Calculated properties

Formula, Space group, Case, Functional, Remark, Result, measured
Ag2Sc, "I4/mmm, no. 139", -, r²SCAN, -, lattice constant a 3.532 Å; c 8.924 Å, "a = 3.519, c = 8.992 Å (MoSi2 type)"
Ag2PdO2, Immm, on the r2SCAN structure, "G0W0@r²SCAN, plus r²SCAN's shift by spin-orbit coupling", -, calculated smallest valence-to-conduction band separation at the same k-point 1.71 eV, -
C1b NiMnSb, -, -, HSEsol, -, Debye temperature (ΘD) 340 K, "Debye temperature = 312 K (bulk, from wave vector dependent scattering, inelastic neutron scattering)"
tetragonal triuranium silicide, -, -, BLYP, -, total magnetic moment per atom 0.0 μB per atom, -
α-BIBO, "C2, no. 5", -, r²SCAN0, -, volume per atom 11 Å³ per atom, volume = 11.13 Å³/atom (diffraction)
rock-salt potassium fluoride, -, -, r²SCANh, -, calculated band-gap energy 7.9 eV, band gap = 10.9 eV
Au2Nb, "P6/mmm, no. 191", -, MS2, -, formation enthalpy -0.2 eV per atom, -
Cr3C2, Pnma, -, revTPSS, -, lattice constant a 5.437 Å; unit cell dimension b 2.776 Å; c 11.363 Å, "a = 5.53 Å (oP20, on the paper's own axes)"
Fe4O5, "Cmcm, no. 63", -, HSEsol, -, formation enthalpy -1.6 eV per atom, -
BaB6, Pm-3m, -, r²SCAN+D3, -, c33 406 GPa; c44 117 GPa; c66 117 GPa, -
cubic titanium(IV) carbide, -, -, BEEF-vdW, -, aggregate shear modulus 180 GPa; Young's modulus (isotropic average) 436 GPa; polycrystalline Poisson's ratio ν 0.209; c11 517 GPa; c12 116 GPa; c13 116 GPa, "shear modulus = 186 GPa (face centered cubic), Young's modulus = 451 GPa (NaCl type, 298 K), Poisson's ratio = 0.199 (cubic, 293 K, polycrystal average from single-crystal data), C11 = 500 GPa (NaCl structure), C12 = 113 GPa (NaCl structure)"
Co2SiO4, Pnma, -, AM05, -, volume per atom 10 Å³ per atom, volume = 10.62 Å³/atom (diffraction)
cubic perovskite potassium metatantalate, -, -, HSEsol, -, calculated band-gap energy 3.5 eV, "band gap = 3.5 eV (perovskite, approximate)"
frohbergite (iron ditelluride), -, -, vdW-DF3-opt2, -, formation enthalpy -0.2 eV per atom, formation enthalpy = -17.2 kcal/mol (298 K)
Bi2Sr2O5, "Pnma, no. 62", r2SCAN-optimized structure, "G0W0@r²SCAN, plus r²SCAN's shift by spin-orbit coupling", -, calculated smallest valence-to-conduction band separation at the same k-point 3.98 eV, -
olivine-type cadmium orthogermanate, -, -, r²SCAN+rVV10, -, volume per atom 14 Å³ per atom, volume = 13.54 Å³/atom (diffraction)
Cs2HfF6, P-3m1, -, B3LYP, -, highest vibrational frequency at Γ including longitudinal-transverse optical splitting 570 1/cm, -
alpha-lithium iridate, "C2/m, no. 12", -, BLYP, -, calculated band-gap energy 0.2 eV, band gap = 0.34 eV (optical conductivity onset)
vulcanite cupric telluride, -, -, DFT-LDA, -, lattice constant a 3.179 Å; unit cell dimension b 3.886 Å; c 6.857 Å, "a = 3.15 Å (powder X-ray diffraction, on the paper's own axes)"
La4Cu6MnS10, P-1, -, revPBE, in its own antiferromagnetic order, total magnetic moment per atom 0.0 μB per atom, -
PbFeO4B, "Pnma, no. 62", -, DFT-LDA, -, bulk elastic modulus 124 GPa, -
inverse spinel cupric ferrite, "Imma, no. 74", -, GGA-PBE, -, total magnetic moment per atom 0.1 μB per atom, CuFe2O4 (inverse spinel): saturation moment per atom = 0.186 μB (0 K)
FeLa4Sb2Se10, "Pbcm, no. 57", using the r2SCAN-rVV10 relaxed structure, PBE0, -, calculated smallest valence-to-conduction band separation at the same k-point 2.41 eV, -
CdCs2Ge3Se8, "P212121, no. 19", -, rVV10, -, lattice constant a 7.789 Å; unit cell dimension b 12.528 Å; c 18.173 Å, "a = 7.705, b = 12.682, c = 17.821 Å (293 K, diffraction, on the paper's own axes)"